Calculated properties

C54-titanium disilicide | r2SCAN meta-GGA (remark: metallic, and in good metals electrons carry most of the heat) | electronic thermal conductivity κ<sub>e</sub> at 300 K estimated using the Wiedemann-Franz law: 66 W/m-K | bulk/shear modulus ratio: 1.22 | longitudinal elastic wave velocity (v<sub>l</sub>): 8.69 km s⁻¹ | speed of sound (transverse waves): 5.44 km s⁻¹ | Debye velocity: 5.99 km s⁻¹ | θ<sub>D</sub>: 741 K | minimum lattice thermal conductivity: 1.9 W/m-K; vs observed: longitudinal speed of sound 8.629 km/s (single crystal, Hill average of Nakamura's measured single-crystal elastic constants), transverse speed of sound 5.345 km/s (single crystal, Hill average of Nakamura's measured single-crystal elastic constants), mean speed of sound 5.894 km/s (single crystal, Hill average of Nakamura's measured single-crystal elastic constants), Debye temperature 727 K (single crystal, from elastic constants, Hill average of Nakamura's measured single-crystal elastic constants)
Al<sub>2</sub>MoTi<sub>2</sub> (space group #12) | r2SCAN meta-GGA | nearest-neighbour bond length d(Mo–Al): 2.61 Å | nearest-neighbour bond length d(Ti–Mo): 2.66 Å
Ga<sub>8</sub>Pt<sub>2</sub>Rh (space group #12) | r2SCAN meta-GGA | N(E<sub>F</sub>): 0.31 per eV per atom
Na2TlCdF8 (space group Pmmm) | r2SCAN meta-GGA | formation energy: -2.27 eV atom⁻¹
As<sub>2</sub>MnRuSr (space group #119) | r2SCAN meta-GGA | atomic volume: 20.0 Å3/atom
AlAu<sub>2</sub>InLa (space group #129) | r2SCAN meta-GGA | unscreened Drude ħω_p: 5.07 eV | minimum Drude plasma frequency over polarization directions: 4.46 eV | first (lowest) plasmon energy: 11.33 eV | LSPR quality factor −ε′/ε″ (λ = 633 nm): 0.35 | absorptance averaged over the solar spectrum in the opaque limit: 39 % | T<sub>vis</sub> of a 10 nm film: 34 %
ZrMnNiAl5 (space group I4mm) | r2SCAN meta-GGA | μ<sub>0M</sub>: 0.31 T | spin polarization at the Fermi level: -66 %
Sr2MgZn2Sn2(PO4)4 (space group P1) | r2SCAN meta-GGA | calculated direct band gap with SOC: 2.77 eV
C18H22MgO14 (space group P-1) | r²SCAN+rVV10 | ΔE(VB1–VB2): 0.08 eV
Mn<sub>6</sub>PtRh<sub>5</sub> (space group #65) | r2SCAN meta-GGA | D(E<sub>F</sub>) with spin-orbit interaction: 0.50 per eV per atom | cohesive energy per atom with spin-orbit coupling (SOC): 4.70 eV atom⁻¹
Ca3Al2(SO4)(OH)2F8·2H2O (space group C2/c) | r2SCAN meta-GGA | aluminum electric field gradient (V<sub>zz</sub>): 1.05 ×10²¹ V/m² | (V<sub>xx</sub> − V<sub>yy</sub>)/V<sub>zz</sub> at the Al site: 0.90 | abs(C<sub>Q</sub>) for Al: 3.71 MHz | highest pure quadrupole resonance frequency of aluminum: 0.998 MHz | sulfur electric field gradient (V<sub>zz</sub>): -0.96 ×10²¹ V/m² | (V<sub>xx</sub> − V<sub>yy</sub>)/V<sub>zz</sub> at the S site: 0.70
Cu<sub>3</sub>Pt<sub>3</sub>Ti<sub>2</sub> (space group #155) | r2SCAN meta-GGA | titanium electric field gradient (V<sub>zz</sub>): 3.43 ×10²¹ V/m² | (V<sub>xx</sub> − V<sub>yy</sub>)/V<sub>zz</sub> at the Ti site: 0.00 | abs(C<sub>Q</sub>) for Ti: 20.5 MHz | highest pure quadrupole resonance frequency of titanium: 4.39 MHz | copper electric field gradient (V<sub>zz</sub>): -4.37 ×10²¹ V/m² | (V<sub>xx</sub> − V<sub>yy</sub>)/V<sub>zz</sub> at the Cu site: 0.64
CuIn<sub>2</sub>La<sub>8</sub> (space group #12) | r2SCAN meta-GGA | maximum ρλ over the transport axes: 39.9 ×10⁻¹⁶ Ω m²
Au<sub>6</sub>Pd<sub>5</sub>Zr (space group #71) | r2SCAN meta-GGA | reflectance at 450 nm: 57 % | reflectance at 550 nm: 56 % | reflectance at 633 nm: 61 % | reflectance at 650 nm: 61 %
Hf5Mn4Pt (space group P4/mmm) | r2SCAN meta-GGA | plasma energy: 3.28 eV | Fermi-surface rms average of v<sub>F</sub>: 2.99 ×10⁵ m/s | ρλ: 15.4 ×10⁻¹⁶ Ω m² | min. plasma freq.: 1.48 eV | maximum plasma frequency: 3.88 eV | figure of merit ρλ along the optimal transport axis: 11.2 ×10⁻¹⁶ Ω m²
As<sub>2</sub>BaHgSr (space group #36) | r²SCAN+rVV10 | formation energy: -1.11 eV atom⁻¹
AsP<sub>2</sub>Sc<sub>3</sub> (space group #62) | r2SCAN meta-GGA | formation energy: -1.65 eV atom⁻¹
C<sub>20</sub>H<sub>10</sub>O<sub>4</sub> (space group #2) | r²SCAN+rVV10 shifted to the HSE06 gap | RI at 589 nm (vibration direction 32° from b): 1.96 | refractive index n for 589 nm light polarised at 27° to the c axis: 1.98 | RI at 589 nm (vibration direction 32° from a): 2.28
Rh<sub>3</sub>TaTi<sub>4</sub> (space group #123) | r2SCAN meta-GGA | L*: 75 | redness (a*): 2 | b*: 1 | colour coordinate C* (CIELAB): 2
CrRuZn (space group #107) | r2SCAN meta-GGA | nearest-neighbour bond length d(Cr–Ru): 2.55 Å | nearest-neighbour bond length d(Ru–Zn): 2.61 Å
Ag2MnAlSe4 (space group I-4, #82) | r²SCAN+rVV10 | PDOS(E<sub>F</sub>) of silver 4d orbitals per eV per atom of Ag: 0.25 | PDOS(E<sub>F</sub>) of manganese 3d orbitals per eV per atom of Mn: 0.37 | PDOS(E<sub>F</sub>) of aluminum 3p orbitals per eV per atom of Al: 0.028 | PDOS(E<sub>F</sub>) of selenium 4p orbitals per eV per atom of Se: 0.57
AlHTe (space group #1) | r²SCAN+rVV10 | in-plane effective electron mass m*<sub>e</sub>,∥: 0.43 m0 | density-of-states mass of conduction electrons: 1.7 m0 | electron effective density of states (Nc) at 300 K: 5.6e+19 per cm³ | E<sub>CB2</sub> − E<sub>CB1</sub>: 0.35 eV | hole effective mass m<sub>h</sub>*: 2.7 m0 | intralayer hole effective mass: 3.0 m0
MnPd<sub>4</sub>Pt<sub>4</sub> (space group #139) | r2SCAN meta-GGA | on-site magnetic moment m_Mn: 4.08 μB | on-site magnetic moment m_Pd: 0.30 μB | on-site magnetic moment m_Pt: 0.30 μB
HfIr2Pd (space group P4/mmm) | r2SCAN meta-GGA | average Hf Bader charge: 1.88 e | average Ir Bader charge: -0.75 e | average Pd Bader charge: -0.39 e
La2Ru2Zn (space group C2/c) | r2SCAN meta-GGA | reflectance at 450 nm: 54 % | reflectance at 550 nm: 54 % | reflectance at 633 nm: 53 % | reflectance at 650 nm: 53 %
Au<sub>3</sub>Sn<sub>4</sub>Sr<sub>2</sub>Zn (space group #115) | r2SCAN meta-GGA | strontium electric field gradient (V<sub>zz</sub>): 2.67 ×10²¹ V/m² | (V<sub>xx</sub> − V<sub>yy</sub>)/V<sub>zz</sub> at the Sr site: 0.16 | abs(C<sub>Q</sub>) for Sr: 19.7 MHz | highest pure quadrupole resonance frequency of strontium: 3.27 MHz | zinc electric field gradient (V<sub>zz</sub>): -3.28 ×10²¹ V/m² | (V<sub>xx</sub> − V<sub>yy</sub>)/V<sub>zz</sub> at the Zn site: 0.00
antiperovskite NSbSr<sub>3</sub> | r²SCAN+rVV10 shifted to the HSE06 gap | α<sub>direct</sub> at λ = 589 nm: 6.7 per μm | ideal PCE at 0.5 μm absorber thickness (direct transitions only): 25.0 %
O<sub>6</sub>PtSr<sub>2</sub>Zr (space group #225) | r2SCAN meta-GGA | bulk/shear modulus ratio: 1.98 | longitudinal elastic wave velocity (v<sub>l</sub>): 6.56 km s⁻¹ | speed of sound (transverse waves): 3.61 km s⁻¹ | Debye velocity: 4.02 km s⁻¹ | θ<sub>D</sub>: 507 K | minimum lattice thermal conductivity: 1.4 W/m-K
As<sub>2</sub>HfY (space group #166) | r2SCAN meta-GGA | unscreened Drude ħω_p: 4.93 eV | minimum Drude plasma frequency over polarization directions: 4.76 eV | first (lowest) plasmon energy: 17.94 eV | absorptance averaged over the solar spectrum in the opaque limit: 55 % | T<sub>vis</sub> of a 10 nm film: 43 % | energy width ΔE of the hyperbolic window: 0.00 eV
rubidium hexafluorozirconate (Rb<sub>2</sub>ZrF<sub>6</sub>) (space group #164) | r2SCAN meta-GGA | rubidium electric field gradient (V<sub>zz</sub>): -1.61 ×10²¹ V/m² | (V<sub>xx</sub> − V<sub>yy</sub>)/V<sub>zz</sub> at the Rb site: 0.00 | abs(C<sub>Q</sub>) for Rb: 5.21 MHz | highest pure quadrupole resonance frequency of rubidium: 2.61 MHz | zirconium electric field gradient (V<sub>zz</sub>): 4.76 ×10²¹ V/m² | (V<sub>xx</sub> − V<sub>yy</sub>)/V<sub>zz</sub> at the Zr site: 0.00
NbPt12Sn3 (space group P4/mmm) | r2SCAN meta-GGA | PDOS(E<sub>F</sub>) of niobium 4d orbitals per eV per atom of Nb: 1.18 | PDOS(E<sub>F</sub>) of platinum 5d orbitals per eV per atom of Pt: 0.21 | PDOS(E<sub>F</sub>) of tin 5s orbitals per eV per atom of Sn: 0.008 | PDOS(E<sub>F</sub>) of tin 5p orbitals per eV per atom of Sn: 0.23
Ba<sub>2</sub>Bi (space group #129) | r²SCAN+rVV10 | atomic volume: 44.2 Å3/atom